DFT results

With HSE03, we obtain for tetragonal ordered LiCl0.8Br0.2 (#139) (at 12 GPa) a theoretical smallest direct gap of 7.269 eV.
With DFT-r2SCAN, we obtain for rhombohedral Ti2CN (#166) (+2% biaxial strain in the (0001) plane) a volume of 10 Å³ per atom.
With DFT-PBEsol, we obtain for monoclinic ordered GaP0.5As0.5 (#8) (-1% biaxial strain in the (100) plane) a volume of 21 Å³ per atom.
With DFT-PBE, we obtain for orthorhombic ZnFeNiO4 (#74) (+1% biaxial strain in the (100) plane) a lattice constant a of 5.749 Å, a lattice constant b of 5.885 Å, a lattice constant c of 8.446 Å, a density of 5.670 g/cm³, a mean distance to the nearest neighbour of 1.929 Å and a shortest distance from Ni to its first shell of neighbours of 1.980 Å.
With DFT-PBE, we obtain for monoclinic BaNaAgSnSe4 (#5) (at 1 GPa) a lowest optical phonon at the zone centre (negative if imaginary) of 29.85 cm⁻¹.
With MEAM (force field), we obtain for cubic AlN (#225) a volume of 9 Å³ per atom. In the lab, AlN (P63mc) shows a volume of 10.43 Å³/atom (diffraction).
Calculations on TiReS2Te2 (P-6m2) (at 1 GPa) with DFT-r2SCAN yield a density of states within about 0.2 eV of the Fermi level of 0.563 states/eV per atom.
Calculations on tetragonal ordered Hf0.25Zr0.75O2 (#115) (-0.8% biaxial strain in the (001) plane) with DFT-PBE yield a lattice constant a of 3.581 Å, a lattice constant c of 10.55 Å, a density of 7.123 g/cm³, a mean distance to the nearest neighbour of 2.066 Å, a shortest distance from Zr to its first shell of neighbours of 2.065 Å and a longest distance from Zr to its first shell of neighbours of 2.067 Å.
With DFT-PBE, we obtain for orthorhombic BiTaO4 (#60) a volume of 15 Å³ per atom. Experimentally, BiTaO4 (Pnna) has a volume of 13.72 Å³/atom (diffraction).
With DFT-r2SCAN, we obtain for β-CsCrCl3 (remark: not the ground state) a largest spin moment on one atom of 3.470 μB. Measurements on CsCrCl3 (phase not stated) find an ordered moment of 3.2 μB (for Cr, neutron diffraction).
With DFT-r2SCAN, we obtain for trigonal ordered Sn0.2Si0.8C (#156) (+1.5% biaxial strain in the (0001) plane, other dimensions held) an electron effective mass of 0.33 electron masses.
Calculations on Cr2Tl (I4/mmm) (-1.5% biaxial strain in the (001) plane) with DFT-PBEsol yield a lattice constant a of 2.987 Å, a lattice constant c of 9.802 Å, a density of 11.71 g/cm³, a mean distance to the nearest neighbour of 2.526 Å, a shortest distance from Cr to its first shell of neighbours of 2.361 Å and a longest distance from Cr to its first shell of neighbours of 2.361 Å.